Simulation summary

1. trigonal NiSi$_2$ (No. 164): PBEsol average volume per atom 12.4 Å3/atom; vs expt.: NiSi2 (Fm-3m): volume = 13.17 Å³/atom (diffraction)
2. Cu2O (Pn-3m): PBE calculated min. direct gap 0.452 eV; vs expt.: band gap = 2.2 eV (0 K)
3. monoclinic Sr$_3$MgCrO$_6$ (No. 15): PBE+U magnetization M 0.18 μB per atom
4. Cs2RbInF6 (Fm-3m, no. 225): PBE average volume per atom 22.5 Å3/atom
5. trigonal Ta$_3$GeSn$_2$ (No. 156): SCAN ΔE$_f$ 0.39 eV/atom
6. rhombohedral ordered PbZr$_{0.5}$Ti$_{0.5}$O$_3$ (No. 160): PW91 average volume per atom 13.8 Å3/atom
7. Zn2STe (R3m), +2.25% uniaxial strain along [0001]: MACE-MPA-0 (machine-learned potential) average volume per atom 25.0 Å3/atom
8. tetragonal ordered Mg$_{0.25}$Zn$_{0.75}$Te (No. 121), -0.8% uniaxial deformation along [110]: PBEsol unit-cell parameter a 6.142 Å, cell length c 12.37 Å, ρ$_{calc}$ 5.201 g/cm^3, mean distance to the closest neighbouring atom 2.646 Å, minimum distance from Te to its nearest neighbors 2.626 Å, largest Te–ligand distance in the first coordination shell 2.767 Å
9. beta-InSe: r²SCAN+D3(BJ) calculated min. direct gap 0.779 eV; vs expt.: band gap = 1.34 eV (12 K, photoluminescence)
10. cubic Li$_2$AgBi (No. 216), +1.5% uniaxial deformation along [001]: LDA mean density of states in a window of roughly ±0.2 eV centred on E$_F$ 0.076 states/eV per atom
11. ZrS2, sheet, +1% biaxial strain in its plane: GFN1-xTB (tight binding) lowest optical phonon frequency at Γ (imaginary shown as negative) 155.6 cm-1
12. YPt2InAs (P4/nmm): PET-MAD-S 1.6 (machine-learned potential) ΔE$_f$ -0.80 eV/atom
13. hcp Ag, under biaxial strain of -2% in the (0001) plane: revPBE+D3(BJ) (remark: without LO-TO splitting) top zone-centre optical mode 198 cm-1
14. HfWO5 (I4mm), at 8 GPa: r²SCAN+rVV10 calculated band gap E$_g$ 2.04 eV
15. GeSi3O8 (C2): WC directionally averaged hole effective mass (harmonic mean) 2.315 m_0
16. NaBiSeTe (P3m1): AM05 ΔE$_f$ -0.46 eV/atom